Q: What does r2SCAN meta-GGA give for Au₂SSe₂Sn (Cmc2₁) (on the lattice of Ag2SnSSe2) (remark: doubtful: the gap is so narrow that the bands may be crossed or inverted)?
A: The calculated band gap is 0.1 eV.

Q: What does HSE06 hybrid DFT give for CaPd₄YZn₂ (P-6m2) (remark: doubtful: it includes the strain energy of another functional's geometry)?
A: The formation energy from the elements is -0.8 eV/atom.

Q: What does SCAN give for ordered AlAs₀.₅Sb₀.₅ (P3m1) (at 2 GPa)?
A: The volume per atom is 25 Å³/atom.

Task: estimate the HSE06 hybrid DFT result for paramelaconite (Cu₄O₃) (remark: doubtful).
Answer: calculated band gap 1.8 eV
Experiment gives Cu4O3 (I41/amd) an optical gap of 1.37 eV (the onset of strong absorption, above a weaker tail, at room temperature, by optical absorption, on a film).

Q: What does DFT (PBEsol) give for LaLuNb₂O₈ (Cm) (-2% biaxial strain in the (001) plane)?
A: The calculated band gap is 3.0 eV.

Q: What does DFT (PBEsol) give for A15 Cr₃Si (-3.6% biaxial strain in the (001) plane, other dimensions held)?
A: The calculated band gap is 0.0 eV.
Measurements on unstrained Cr3Si (A15, Pm-3n) find a band gap of 0 eV (metallic, no gap).

Q: What does r2SCAN meta-GGA give for GaIn₃N₅Sc (R3m) (-2.25% biaxial strain in the (0001) plane)?
A: The lowest zone-center optical phonon frequency (negative if imaginary) is 48.19 1/cm.

Q: What does rVV10 give for ZrTiSnSe6 (P3m1) (+1% uniaxial strain along [0001])?
A: The density of electronic states g(E) within roughly 0.2 eV on either side of the Fermi level is 0.153 states/eV per atom, the strain energy Es is 0.252 meV/atom and the uniaxial stress (+ tensile, − compressive) is 0.339 GPa.

Q: What does CHGNet 0.3.0+D3(BJ) (machine-learned potential) give for F₃MoO₃Rb₃ (R3) (remark: without LO-TO splitting)?
A: The maximum zone-center phonon frequency (no LO-TO splitting) is 888 1/cm.

Task: estimate the DFT (PBEsol) result for TiVB4 (P6/mmm).
Answer: density of electronic states g(E) within roughly 0.2 eV on either side of the Fermi level 0.311 states/eV per atom, Drude plasma energy ħω_p averaged over directions 5.601 eV, bare in-plane plasma frequency ωp,ab 5.731 eV, Drude plasma frequency for light polarized along c 5.331 eV, orientationally averaged ρλ figure of merit 8.898 10⁻¹⁶ Ω m² and bulk resistivity × MFP, basal plane 8.346 10⁻¹⁶ Ω m²

Q: What does PET-MAD-S 1.6 (machine-learned potential) give for SSe₅Zn₆ (P31m)?
A: The formation energy from the elements is -0.9 eV/atom.

Task: estimate the HSE06+D3(BJ) result for 1T-Te₂V (P-3m1) (+6.75% shear strain between [1-100] and [11-20]).
Answer: lowest zone-center optical phonon frequency (negative if imaginary) 106.2 1/cm

Q: What does PET-OMat-S (machine-learned potential) give for AgTi (P-3m1) (2 + 2 superlattice)?
A: The volume per atom is 18 Å³/atom.
Experimentally, AgTi (P4/mmm) has a volume of 17.17 Å³/atom (diffraction).

Task: estimate the PET-OMat-S (machine-learned potential) result for anti-CdCl2-type CY₂ (+3% shear strain between [11-20] and [1-100]) (remark: without LO-TO splitting).
Answer: maximum zone-center phonon frequency (no LO-TO splitting) 381 1/cm

Task: estimate the r2SCAN meta-GGA result for Ag₂CuSn (I4/mmm).
Answer: volume per atom 17 Å³/atom

Q: What does r2SCAN meta-GGA give for H₂INaS (Pmma)?
A: The calculated Eg^dir is 4.449 eV.

Q: What does PET-MAD-S 1.6 (machine-learned potential) give for AlAs₄BGa₂ (R3m)?
A: The Voigt–Reuss–Hill shear modulus is 50.11 GPa, the aggregate Young's modulus Y (VRH) is 123.4 GPa, the elastic constant C11 is 142.6 GPa, the elastic constant C12 is 43.53 GPa, the elastic constant C13 is 34.23 GPa and the elastic constant C33 is 180.6 GPa.

Task: estimate the r2SCAN meta-GGA result for CSi₃ (P3m1) (at 15 GPa).
Answer: volume per atom 13 Å³/atom

Q: What does PET-OMat-S (machine-learned potential) give for Al₂Ga₂PSb₃ (Fmm2)?
A: The bulk modulus B is 53 GPa.

Q: What does HSE06 hybrid DFT give for F₅KZr (Immm) (-1% biaxial strain in the (001) plane)?
A: The calculated Eg^dir is 8.319 eV.

Q: What does r2SCAN meta-GGA give for ordered Mg₀.₅Zn₀.₅O (C2/c)?
A: The volume per atom is 10 Å³/atom.

Q: What does r2SCAN meta-GGA give for CdNiC2O6 (R-3) (-1% biaxial strain in the (0001) plane) (remark: without LO-TO splitting)?
A: The maximum zone-center phonon frequency (no LO-TO splitting) is 1427 1/cm.

Task: estimate the MACE-MPA-0 (machine-learned potential) result for Cd₂SeSn₂Te₃ (R3m).
Answer: lowest zone-center optical phonon frequency (negative if imaginary) 16.16 1/cm

Task: estimate the DFT (PBEsol) result for B₆HfTi₂ (P6/mmm).
Answer: bulk resistivity at room temperature 6 μΩ·cm

Q: What does r2SCAN meta-GGA give for pyrite-type ZnSe2 (Pa-3)?
A: The average κL at room temperature is 1.553 W/m·K and the average κL at room temperature (isotopically pure) is 1.559 W/m·K.

Q: What does r2SCAN meta-GGA give for CrB-type BTa?
A: The a-axis lattice constant is 3.277 angstrom, the cell parameter along the b axis is 8.687 angstrom, the c-axis lattice parameter is 3.155 angstrom, the mass density is 14.18 g/cc, the average nearest-neighbor distance ⟨dNN⟩ is 2.141 angstrom and the minimum first-shell coordination distance d_min of B is 1.890 angstrom.
As measured, it has a = 3.276, b = 8.669, c = 3.157 Å (diffraction, on the paper's own axes) and a density of 14.2 g/cm³ (orthorhombic, 298 K).

Task: estimate the PET-MAD-S 1.6 (machine-learned potential) result for AlCu₂ (C2/m).
Answer: formation energy from the elements -0.2 eV/atom
Experiment gives AlCu2 (phase not stated) a formation enthalpy of -16.5 kcal/mol, or -0.239 eV/atom (298 K).

Q: What does r2SCAN meta-GGA give for NbZn2Ga (P4/mmm)?
A: The bulk resistivity at room temperature is 7 μΩ·cm.

Q: What does r²SCAN+D3(BJ) give for GaGeP (P3m1) (+1.5% shear strain between [0001] and [11-20])?
A: The strain energy Es is 0.751 meV/atom and the shear stress is 0.769 GPa.

Q: What does PET-OMAD-S (machine-learned potential) give for GaIr₂SnSr₂ (P4mm)?
A: The lowest zone-center optical phonon frequency (negative if imaginary) is 80.54 1/cm.

Q: What does r2SCAN meta-GGA give for AuH₅Li₂ (I4mm)?
A: The directionally averaged hole effective mass (harmonic mean) is 0.434 m0.

Q: What does HSE06 hybrid DFT give for ordered Rb₀.₅Li₀.₅O₃ (C2/m)?
A: The density of electronic states g(E) within roughly 0.2 eV on either side of the Fermi level is 0.692 states/eV per atom.